Computed values

When Au3 Cu1 Mn5 (space group Amm2) is calculated with r2SCAN, the largest atomic moment is 3.99 μB, the magnetisation is 0.00 T, the size of the spin polarisation at Fermi level is 0.0 % and the lead of parallel spins over the best other order is -306 meV per magnetic atom.

We ran r2SCAN on Cd1 Gd1 Tl1 (space group P6_3mc) and found that its largest atomic moment is 7.24 μB, its magnetisation is 0.00 T, its size of the spin polarisation at Fermi level is 0.0 % and its lead of parallel spins over the best other order is -29 meV per magnetic atom.

We ran r2SCAN+U on Yb2VO4 (space group P21/c) (remark: the magnetic order is undecided) and found that its largest atomic moment is 1.52 μB, its magnetisation is 0.00 T and its size of the spin polarisation at Fermi level is 0.0 %.

We ran r2SCAN+U on La2 Mg1 O6 V1 (space group P2_1/c) and found that its largest atomic moment is 0.76 μB, its magnetisation is 0.00 T and its lead of parallel spins over the best other order is -30 meV per magnetic atom.

When sodium hexafluorochromate(III) (space group R3) is calculated with r2SCAN+U (remark: the magnetic order is undecided), the largest atomic moment is 2.41 μB, the magnetisation is 0.28 T and the lead of parallel spins over the best other order is 0.0 meV per magnetic atom.

We ran r2SCAN on Sc1 Si2 Yb2 (space group P4/mbm) (remark: the magnetic order is undecided) and found that its largest atomic moment is 0.23 μB, its magnetisation is 0.00 T, its size of the spin polarisation at Fermi level is 0.0 % and its lead of parallel spins over the best other order is -2 meV per magnetic atom.

When F4 Hf1 Sr1 (space group I4/mcm) is calculated with r2SCAN, the largest atomic moment is 0.06 μB, the magnetisation is 0.00 T, the size of the spin polarisation at Fermi level is 10 % and the lead of parallel spins over the best other order is 30 meV per magnetic atom.

When Fe1 Ir1 Mn4 (space group P4/nmm) is calculated with r2SCAN, the largest atomic moment is 3.86 μB, the magnetisation is 0.85 T, the size of the spin polarisation at Fermi level is 49 % and the lead of parallel spins over the best other order is -215 meV per magnetic atom.

We ran r2SCAN+rVV10 on SrCoOSe (space group R3m) and found that its largest atomic moment is 2.15 μB, its magnetisation is 0.00 T and its lead of parallel spins over the best other order is -42 meV per magnetic atom.

When Mn1 Se2 V1 (space group P4/mmm) is calculated with r2SCAN, the largest atomic moment is 4.33 μB, the magnetisation is 0.00 T and the lead of parallel spins over the best other order is -112 meV per magnetic atom.

When Cr3 Ni1 Sb4 (space group Fmm2) is calculated with r2SCAN, the largest atomic moment is 3.16 μB, the magnetisation is 0.00 T, the size of the spin polarisation at Fermi level is 0.0 % and the lead of parallel spins over the best other order is -119 meV per magnetic atom.

We ran HSE06 on F6 Fe1 Li1 Na2 (space group Fm-3m) and found that its largest atomic moment is 4.10 μB, its magnetisation is 0.00 T and its lead of parallel spins over the best other order is -1 meV per magnetic atom.

We ran r2SCAN+rVV10 on Ag1 Cl3 Mn1 (space group Cmc2_1) and found that its largest atomic moment is 4.40 μB, its magnetisation is 0.00 T and its lead of parallel spins over the best other order is -27 meV per magnetic atom.

When Fe5 O9 Rb2 (space group P-3m1) is calculated with r2SCAN, the largest atomic moment is 3.63 μB, the magnetisation is 0.00 T, the size of the spin polarisation at Fermi level is 0.0 % and the lead of parallel spins over the best other order is -314 meV per magnetic atom.

When γ-manganese dioxide (space group C2/m) is calculated with r2SCAN, the largest atomic moment is 2.47 μB, the magnetisation is 0.40 T and the lead of parallel spins over the best other order is -50 meV per magnetic atom. Measurements on MnO2 (rutile, P42/mnm) find an ordered moment of 2.34 μB (for Mn, neutron scattering).

When Ca2 Fe1 Ga1 O5 (space group Ima2) is calculated with r2SCAN+rVV10, the largest atomic moment is 3.75 μB, the magnetisation is 0.00 T and the lead of parallel spins over the best other order is -228 meV per magnetic atom.

When K3Ni2Br4Cl3 (space group Immm) is calculated with r2SCAN+rVV10, the largest atomic moment is 1.49 μB, the magnetisation is 0.00 T and the lead of parallel spins over the best other order is -199 meV per magnetic atom.

When cubic cobalt diselenide (space group Pa-3) is calculated with PBE, the largest atomic moment is 0.82 μB, the magnetisation is 0.21 T, the size of the spin polarisation at Fermi level is 27 % and the lead of parallel spins over the best other order is 14 meV per magnetic atom.

When Gd7Lu2O3N7 (space group R3m) is calculated with r2SCAN (remark: the magnetic order is undecided), the largest atomic moment is 6.91 μB, the magnetisation is 2.04 T and the lead of parallel spins over the best other order is 0.0 meV per magnetic atom.

When Li1 Mn1 O2 Rb1 (space group Amm2) is calculated with PBEsol, the largest atomic moment is 3.31 μB, the magnetisation is 0.00 T and the lead of parallel spins over the best other order is -297 meV per magnetic atom.

We ran r2SCAN on Au4 Bi1 Ce1 (space group F-43m) (remark: the magnetic order is undecided) and found that its largest atomic moment is 1.08 μB, its magnetisation is 0.00 T, its size of the spin polarisation at Fermi level is 0.0 % and its lead of parallel spins over the best other order is -2 meV per magnetic atom.

We ran r2SCAN+rVV10 on RuV2Cl6 (space group R-3) and found that its largest atomic moment is 2.42 μB, its magnetisation is 0.00 T and its lead of parallel spins over the best other order is -42 meV per magnetic atom.

When zircon-type neodymium chromate(V) is calculated with PBE (remark: 4f moments left out), the largest atomic moment is 0.74 μB, the magnetisation is 0.13 T, the size of the spin polarisation at Fermi level is 100 % and the lead of parallel spins over the best other order is 6 meV per magnetic atom. Experiment gives it an ordered moment of 0.66 μB (for Cr, at 2 K, by neutron diffraction, on a powder).

We ran PBE on NaCr2O4 (space group C2/m) and found that its largest atomic moment is 1.95 μB and its lead of parallel spins over the best other order is -20 meV per magnetic atom.

When Co3 N1 Pt1 (space group P6_3/mmc) is calculated with r2SCAN, the largest atomic moment is 1.81 μB, the magnetisation is 0.00 T, the size of the spin polarisation at Fermi level is 0.0 % and the lead of parallel spins over the best other order is -39 meV per magnetic atom.

We ran r2SCAN on K1 S4 Ti2 Tl1 (space group R-3m) (remark: the magnetic order is undecided) and found that its largest atomic moment is 0.65 μB, its magnetisation is 0.00 T, its size of the spin polarisation at Fermi level is 0.0 % and its lead of parallel spins over the best other order is -1 meV per magnetic atom.

We ran r2SCAN on Sc2NiAl (space group Fm-3m) and found that its largest atomic moment is 0.59 μB, its magnetisation is 0.00 T, its size of the spin polarisation at Fermi level is 0.0 % and its lead of parallel spins over the best other order is -16 meV per magnetic atom.

When Cu1 O2 V1 (space group C2/m) is calculated with r2SCAN, the largest atomic moment is 1.48 μB, the magnetisation is 0.00 T and the lead of parallel spins over the best other order is -2 meV per magnetic atom.

We ran r2SCAN on Cu1 Ni3 Ti4 (space group Pmm2) and found that its largest atomic moment is 0.18 μB, its magnetisation is 0.00 T, its size of the spin polarisation at Fermi level is 0.0 % and its lead of parallel spins over the best other order is -4 meV per magnetic atom.

We ran r2SCAN+U+rVV10 on CsWCl6 (space group C2/c) (remark: the magnetic order is undecided) and found that its largest atomic moment is 0.64 μB, its magnetisation is 0.00 T and its lead of parallel spins over the best other order is 0.0 meV per magnetic atom.

We ran r2SCANh on Ag1 F6 K2 (space group C2/m) and found that its largest atomic moment is 0.39 μB, its magnetisation is 0.00 T and its lead of parallel spins over the best other order is -3 meV per magnetic atom.

We ran r2SCAN+U on LiNiF4 (space group C2) and found that its largest atomic moment is 1.74 μB, its magnetisation is 0.00 T and its lead of parallel spins over the best other order is -1 meV per magnetic atom.